Calculated properties

Mn-Fe-Al compound Mn2Fe3Al4 (C2/m, no. 12), (110) surface, slab: large | DFT-r2SCAN | H adsorption energy (r2SCAN) -0.578 eV
Tl2Cu2Hf3Se8 (thallium copper hafnium selenide) (C2/m, no. 12) | DFT-HSE06 | calculated direct band gap 1.40 eV
β-Mg3As2 (P-3m1, no. 164) | r²SCAN+rVV10 | G 28 GPa | E-modulus 72 GPa
Sc3PN (Cmcm) | r²SCAN+rVV10 | G 92 GPa | E-modulus 224 GPa
CuGeSiP3 (Cm) | DFT-r2SCAN | E_form -0.2 eV per atom
NbNiAl (Amm2) | r²SCAN, from the Fermi surface | mean plasma energy ħω_p 2.31 eV
La2SnTe (I41/amd) | DFT-r2SCAN | E_form -1.4 eV per atom
monazite-type LaAsO4 (P21/c) | DFT-r2SCAN | total magnetic moment per atom 0.0 Bohr magnetons per atom
Mg-Ru-Zn compound Mg2RuZn3 (R-3m, no. 166) | DFT-r2SCAN | volume 16 Å³ per atom
Cd2Si2SbP3 (C2, no. 5), (30-1) surface | r²SCAN+rVV10 | surface energy σ 0.8 J m-2
Ga4GeSb2Se (I-4) | r²SCAN+rVV10 | volume 26 Å³ per atom
Ti (Pm-3n, no. 223), (100) surface | DFT-r2SCAN (remark: perhaps lowered by a distortion) | surface energy σ 1.7 J m-2 [measured: Ti (P63/mmc): mean surface energy = 1.7 J/m²]
Sc15GaTa16O64 (scandium gallium tantalum oxide) (C2, no. 5) | DFT-HSE06 | calculated band gap in the presence of spin-orbit coupling 5.65 eV
In2HfI6 (indium hafnium iodide) (R-3, no. 148) | r²SCAN+rVV10 | calculated density 5.42 g cm⁻³ | energy above the convex hull of competing phases 12 meV atom⁻¹ | cohesive energy Ec 3.11 eV per atom
Mn2V3O8 (manganese vanadium oxide) (P63mc, no. 186) | DFT-r2SCAN | total magnetic moment per atom 0.0 Bohr magnetons per atom
Ni5Si (nickel silicide) (P4/mmm, no. 123) | DFT-r2SCAN | calculated density 8.50 g cm⁻³ | energy above the convex hull of competing phases 30 meV atom⁻¹ | cohesive energy Ec 4.92 eV per atom | total DOS at the Fermi energy 1.01 per eV per atom
TiTa44B90 (titanium tantalum boride) (C2/m, no. 12) | DFT-r2SCAN | E_form -0.7 eV per atom
Ba7FeNb4V4O24 (C2, no. 5) | DFT-HSE06 | E_form -2.9 eV per atom
Gd4SiTe3 (I4/mmm, no. 139) | DFT-r2SCAN | largest site-resolved magnetic moment 7.09 μB | magnetization 0.00 T | magnitude of the spin polarization at the Fermi level 0.00 % | energetic preference for ferromagnetism over the lowest-lying alternative ordering -21 meV per magnetic atom
Cs6K3AlSb4 (cesium potassium aluminum antimonide) (P63/mmc, no. 194) | r²SCAN+rVV10 | volume 42 Å³ per atom [measured: volume = 43.50 Å³/atom (diffraction)]
Zr6P2O (C2/m, no. 12) | DFT-r2SCAN | bulk modulus K 147 GPa
Rb6SBr4 (R-3c, no. 167), (10-10) surface | r²SCAN+rVV10 | surface energy σ 0.2 J m-2
orthorhombic LaScO3 (Pnma), gap: HSE06 | the Bethe-Salpeter equation (on r²SCAN's bands) | Eb^BSE (lowest singlet exciton) 0.511 eV | energy offset ΔE of the lowest optically bright exciton from the lowest singlet state 5 meV | energy of the first non-dark singlet exciton relative to the lowest singlet 5 meV | first bright exciton's total oscillator strength 0.36 per nm³ | f_osc (first bright exciton, optimal polarization) 1.1 per nm³ | energy of the lowest singlet exciton relative to the lowest triplet 34.0 meV
Zn16IrSi15O48 (P1, no. 1) | DFT-r2SCAN | calculated density 4.51 g cm⁻³ | energy above the convex hull of competing phases 71 meV atom⁻¹ | cohesive energy Ec 5.30 eV per atom